At the PET-OMat-S+D3(BJ) (machine-learned potential) level, molybdenum sulfide selenide in C2/m shows a formation energy of -0.8 eV per atom.
According to r2SCAN, pyrite iron disulfide in Pa$\bar{3}$ (remark: doubtful: it includes the strain energy of another functional's geometry) has a formation energy of -0.5 eV per atom. In the lab, it shows a formation enthalpy of -178.2 kJ/mol (pyrite, 298.15 K).
According to LDA, TaMo$_{2}$SnSe$_{4}$S$_{4}$ in P3m1 has a formation energy of -0.7 eV per atom.
At the MS2 level, WMoIrCu$_{5}$ in Amm2 (remark: doubtful: it includes the strain energy of another functional's geometry) shows a formation energy of 0.2 eV per atom.
At the WC level, ordered Ta$_{0.5}$Nb$_{0.5}$C in R$\bar{3}$m (remark: doubtful: it includes the strain energy of another functional's geometry) shows a formation energy of -0.7 eV per atom.
According to PBE, CrGaS$_{2}$Br$_{2}$ in Pmm2 (remark: doubtful: it includes the strain energy of another functional's geometry) has a formation energy of -0.8 eV per atom.
At the r²SCAN+rVV10 level, B2 TiFe (remark: doubtful: it includes the strain energy of another functional's geometry) shows a formation energy of -0.3 eV per atom. When it is measured, the formation enthalpy is -45 kJ/mol, or -0.2332 eV/atom (298 K, solution calorimetry in liquid Al).
At the PET-OMAD-S+D3(BJ) (machine-learned potential) level, monoclinic ordered Bi₂S₀.₅Se₀.₅Te₂ in C2/m, no. 12 shows a formation energy of -0.3 eV per atom.
According to LDA, a sheet of ZrPtS2Se2 in Pm (1 layer) (remark: doubtful: it includes the strain energy of another functional's geometry) has a formation energy of -0.9 eV per atom.
At the r²SCAN+rVV10 level, TaW$_{2}$MoS$_{8}$ in Pmm2 (remark: doubtful: it includes the strain energy of another functional's geometry) shows a formation energy of -1.1 eV per atom.
At the PBE level, CoNi$_{5}$Cu$_{2}$ in Pm (remark: doubtful: it includes the strain energy of another functional's geometry) shows a formation energy of 0.0 eV per atom.
According to PBEsol, Ni2Al5 in C2/m has a formation energy of -0.3 eV per atom.
At the PET-MAD-S 1.6 (machine-learned potential) level, ordered PdGe$_{0.5}$Si$_{0.5}$ in P4/mmm shows a formation energy of -0.2 eV per atom.
According to MACE-MPA-0 (machine-learned potential), B$_{8}$AsP$_{3}$Sb$_{4}$ in I$\bar{4}$m2 has a formation energy of 0.1 eV per atom.
According to PET-OMat-S (machine-learned potential), MoRuNi in C2/m has a formation energy of 0.1 eV per atom.
At the SevenNet-0 (machine-learned potential) level, B-type Sc2O3 in C2/m shows a formation energy of -3.5 eV per atom. In experiments on Sc2O3 (Ia-3), the formation enthalpy is -1910.6 kJ/mol.